rhombohedral Bi (R3̄m) was studied in DFT (PBE), where its unit-cell parameter a equals 4.582 Å, its cell length c equals 12.11 Å, its crystallographic density Dx equals 9.454 g/cc, its mean NN distance equals 3.105 Å and its minimum atomic pair distance r_min equals 3.105 Å. Experimentally, it has a = 4.55 Å (hexagonal axes) and a density of 9.747 g/cm³ (at STP).
Within DFT (PBE), Sn₂CdMgSe₄ (Cmmm) is found to have a unit-cell parameter a of 8.293 Å, a b-axis length of 11.72 Å and a cell length c of 4.145 Å.
Within DFT (PBEsol), Ti₄TaHf₃Si₈ (Pm) is found to have a unit-cell parameter a of 5.074 Å, a b-axis length of 3.664 Å, a cell length c of 13.46 Å and a lattice angle β of the conventional cell of 100.3 deg.
Within r2SCAN meta-GGA, Zn₂MgO₃ (Cm) is found to have a unit-cell parameter a of 11.77 Å, a b-axis length of 3.257 Å, a cell length c of 7.642 Å, a crystallographic density Dx of 4.745 g/cc, a mean NN distance of 1.969 Å and a lattice angle β of the conventional cell of 104.0 deg.
Zn₃Cd₂MgO₆ (P3m1) was studied in DFT (PBE), where its unit-cell parameter a equals 3.388 Å and its cell length c equals 16.67 Å.
Within DFT (PBEsol), Fe_{Mn} in MnS (R3̄m) (substituted fraction x = 1/14) is found to have a unit-cell parameter a of 3.559 Å, a cell length c of 8.664 Å, a ⟨dNN⟩ (dopant site, 6-fold coordination) of 2.462 Å and a lattice volume change on a per-atom basis of -1.210 %.
211 MAX phase AlZr₂C was studied in r2SCAN meta-GGA, where its unit-cell parameter a equals 3.318 Å and its cell length c equals 14.60 Å. Experimentally, AlZr2C (P63/mmc) has a = 3.32, c = 14.56 Å.
Ga2PAs (Pmc21) was studied in DFT (PBE), where its unit-cell parameter a equals 3.966 Å, its b-axis length equals 6.865 Å, its cell length c equals 6.530 Å, its crystallographic density Dx equals 4.582 g/cc, its mean NN distance equals 2.409 Å and its minimum atomic pair distance r_min equals 2.385 Å.
InAlS3 (Cm) was studied in PBE+D3(BJ), where its unit-cell parameter a equals 6.302 Å, its b-axis length equals 3.676 Å, its cell length c equals 8.937 Å, its crystallographic density Dx equals 3.818 g/cc, its mean NN distance equals 2.392 Å and its lattice angle β of the conventional cell equals 90.70 deg.
TiHf2O6 (C222) was studied in DFT (PBEsol), where its unit-cell parameter a equals 6.068 Å, its b-axis length equals 10.25 Å and its cell length c equals 6.582 Å.
Within DFT (PBEsol), Ta_{W} in Mo₅W (P2/m) (16.7% Ta-doped) is found to have a unit-cell parameter a of 2.720 Å, a b-axis length of 4.434 Å, a cell length c of 7.682 Å, a ⟨dNN⟩ (dopant site, 8-fold coordination) of 2.737 Å and a lattice volume change on a per-atom basis of 0.271 %.
Within DFT (PBEsol), Cd₁₃K (Fm3̄c) is found to have a unit-cell parameter a of 13.65 Å. Experimentally, Cd13K (Fm-3c) has a = 13.78 Å (NaZn13 type (D2_3)).
Te_{As} in Mg₂K₂SbAs (C2/c) (substituted fraction x = 1/4) was studied in r2SCAN meta-GGA, where its unit-cell parameter a equals 9.434 Å, its b-axis length equals 16.07 Å, its cell length c equals 6.728 Å, its ⟨dNN⟩ (dopant site, 4-fold coordination) equals 2.982 Å and its lattice volume change on a per-atom basis equals 2.905 %.
Within DFT (PBEsol), C substituting for As (site 4 of 4) in Ga5AlAs6 (R3) (1 in 12) is found to have a unit-cell parameter a of 6.772 Å, a cell length c of 19.53 Å, a ⟨dNN⟩ (dopant site, 4-fold coordination) of 2.012 Å and a lattice volume change on a per-atom basis of -5.236 %.
Within DFT-LDA, ZB InAs is found to have a unit-cell parameter a of 6.015 Å. As measured, it has a = 6.06 Å (unstrained).
Within DFT (PBEsol), Zn₄CdMgO₅Cl (P1) (closely spaced impurity pair) is found to have a unit-cell parameter a of 6.466 Å, a b-axis length of 6.459 Å, a cell length c of 9.133 Å and a closest separation of the Cl atom pair of 3.291 Å.
Co_{Fe} (site 1 of 2) in Fe₂BiLaO₆ (R3) (substituted fraction x = 1/6) was studied in DFT (PBE), where its unit-cell parameter a equals 5.610 Å, its cell length c equals 13.72 Å, its ⟨dNN⟩ (dopant site, 6-fold coordination) equals 2.047 Å and its lattice volume change on a per-atom basis equals -0.794 %.
orthorhombic PdGe was studied in r2SCAN meta-GGA, where its unit-cell parameter a equals 5.753 Å, its b-axis length equals 3.578 Å, its cell length c equals 6.276 Å, its crystallographic density Dx equals 9.205 g/cc, its mean NN distance equals 2.493 Å and its minimum atomic pair distance r_min equals 2.493 Å. As measured, it has a = 5.782, b = 3.481, c = 6.259 Å (on the paper's own axes).
Within r2SCAN+D3(BJ), P_{Se} (site 1 of 4) in ReMoW₂Se₈ (Pmm2) (substituted fraction x = 1/16) is found to have a unit-cell parameter a of 3.309 Å, a b-axis length of 12.77 Å, a cell length c of 5.685 Å, a ⟨dNN⟩ (dopant site, 3-fold coordination) of 2.417 Å and a lattice volume change on a per-atom basis of -2.114 %.
As_{Te} (site 1 of 4) in Ga₃Te₂Se (Cm) (12.5% As-doped) was studied in PBE+D3(BJ), where its unit-cell parameter a equals 16.45 Å, its b-axis length equals 4.010 Å, its cell length c equals 10.16 Å, its ⟨dNN⟩ (dopant site, 3-fold coordination) equals 2.467 Å and its lattice volume change on a per-atom basis equals -2.868 %.
Within DFT (PBE), Cr_{Mn} (site 1 of 2) in Mn₂BiSbO₆ (R3) (substituted fraction x = 1/6) is found to have a unit-cell parameter a of 5.593 Å, a cell length c of 14.04 Å, a ⟨dNN⟩ (dopant site, 6-fold coordination) of 2.013 Å and a lattice volume change on a per-atom basis of -0.621 %.
LiAg2 (P2/m) was studied in DFT (PBEsol), where its unit-cell parameter a equals 4.847 Å, its b-axis length equals 2.834 Å, its cell length c equals 7.056 Å, its crystallographic density Dx equals 7.784 g/cc, its mean NN distance equals 2.757 Å and its lattice angle β of the conventional cell equals 101.5 deg.
Within r2SCAN meta-GGA, ordered Ge₀.₆₂₅Si₀.₃₇₅ (Pmm2) is found to have a unit-cell parameter a of 3.942 Å, a b-axis length of 7.882 Å and a cell length c of 5.575 Å.
Al_{Mg} (site 3 of 3) in Mg₅CdTe₆ (C2) (substituted fraction x = 1/15) was studied in DFT-LDA, where its unit-cell parameter a equals 7.195 Å, its b-axis length equals 4.211 Å, its cell length c equals 20.43 Å, its ⟨dNN⟩ (dopant site, 6-fold coordination) equals 2.863 Å and its lattice volume change on a per-atom basis equals -0.327 %.